In3Te (R-3m) | r2SCAN | calculated bandgap energy 0.00 eV
orthorhombic Sc$_5$ZrRu$_6$ (Immm), (001) surface, 6.7 Å film | PBEsol | calculated bandgap energy 0.00 eV
Al5As4P (I-4) | HSE06 | calculated bandgap energy 2.13 eV
Mo3TeSSe4 (Cm) | HSE06+D3(BJ) | calculated bandgap energy 1.36 eV
monoclinic PdZrWSe$_6$ (Cm), isolated sheet, 1 layer | HSEsol | calculated bandgap energy 0.00 eV
Sr6CuAg5Zn6 (P-62m) | HSE12s | calculated bandgap energy 0.00 eV
triclinic Zn$_2$Sn$_2$AsP$_2$Sb (P1) | PBEsol (remark: doubtful: the gap is so narrow that the bands may be crossed or inverted) | calculated bandgap energy 0.13 eV
cubic Au$_4$Al (P2$_1$3), (001) surface, 13.8 Å film | r2SCAN+SOC | calculated bandgap energy 0.00 eV [experiment: bulk Au4Al (P213): band gap 0 eV (a metal, no gap)]
monoclinic Y$_3$Pt$_2$Ni (P2$_1$/m), (010) surface, 8.7 Å film | PBEsol | calculated bandgap energy 0.00 eV
trigonal CdZn$_2$Se$_2$Te (P3m1), (11$\bar{2}$0) surface, 4.2 Å film | HSE06 | calculated bandgap energy 3.10 eV
trigonal Sr$_2$Ni$_4$GeSi (P$\bar{3}$m1), (10$\bar{1}$0) surface, 10.5 Å film | HISS | calculated bandgap energy 0.00 eV
LaRhSi (P213), (001) surface, 9.5 Å film | HSE12s+SOC | calculated bandgap energy 0.00 eV [experiment: bulk LaRhSi (cubic, P213): band gap 0 eV (a metal, no gap)]
Cu2FeSnS4 (P-42m) | N12 | calculated bandgap energy 0.00 eV [experiment: Cu2FeSnS4 (I-42m): band gap 1.5 eV]
tetragonal MnFeS$_2$ (P$\bar{4}$m2), isolated sheet, 4 layers | HSEsol | calculated bandgap energy 0.00 eV
tetragonal Rb$_2$HgO$_2$ (I4/mmm) | HSE12s+SOC | calculated bandgap energy 3.62 eV
orthorhombic Sc$_2$Pt$_5$Zn (Pbam), (100) surface, 11.1 Å film | HSEsol | calculated bandgap energy 0.00 eV
CdSn4Te5 (I4) | r2SCAN+SOC | calculated bandgap energy 0.00 eV
monoclinic TaW$_4$Mo (P2$_1$/m), (010) surface, 8.9 Å film | r2SCAN | calculated bandgap energy 0.00 eV
RhCu4Al5 (P4/m), (110) surface, 13.9 Å film | HSE06 | calculated bandgap energy 0.00 eV
monoclinic CoNiInSb (P2$_1$), (100) surface, 19.4 Å film | WC | calculated bandgap energy 0.00 eV
tetragonal IrRh$_2$Zn (I4/mmm), (100) surface, 5.7 Å film | r2SCAN | calculated bandgap energy 0.00 eV
monoclinic Sb$_2$STe$_2$ (Pm), isolated sheet, 1 layer | HSE06+D3 | calculated bandgap energy 1.26 eV
monoclinic GeTe$_2$ (C2/c), (001) surface, 17.2 Å film | HSE06 | calculated bandgap energy 0.94 eV [experiment: GeTe2 (cubic): optical gap 0.7 eV (film, annealed at 200 °C, crystallised, some Te-Te bonds, Tauc plot)]
CaLaS$_2$, (110)-cut slab, about 12 Å thick ({100} on the underlying cubic axes), with Pb for the outermost Ca | MS0 | calculated bandgap energy 0.00 eV
monoclinic NbTiS$_2$Se$_2$ (C2/m) | PBEsol+DMFT | calculated bandgap energy 0.00 eV
monoclinic SrCF (C2/m), (010) surface, 8.1 Å film | HSE06 | calculated bandgap energy 4.56 eV
orthorhombic ZrSnTe$_4$ (Cmc2$_1$) | GW (G0W0@r2SCAN) | calculated bandgap energy 0.61 eV
monoclinic BiSBr (P2$_1$/m), isolated sheet, 5 layers | TASK | calculated bandgap energy 2.58 eV [experiment: bulk BiSBr (Pnma): optical gap 1.96 eV (optical absorption)]
cubic Sr$_4$Te$_3$S (Pm$\bar{3}$m) | PBEsol+D3(BJ) | calculated bandgap energy 1.59 eV
monoclinic BaSn$_5$Te$_6$ (C2/m) | OFR2 | calculated bandgap energy 0.60 eV
β-Be$_3$N$_2$, (10$\bar{1}$0) surface, 7.4 Å film | PBEsol | calculated bandgap energy 2.83 eV [experiment: Be3N2 (Ia-3): band gap 3.8 eV (film, ellipsometry)]
Rb2CaSn2Se4 (C2/m), (010) surface, 6.2 Å film | HSE06 (remark: doubtful: the cell's symmetry or starting geometry may have kept it from a lower structure) | calculated bandgap energy 2.32 eV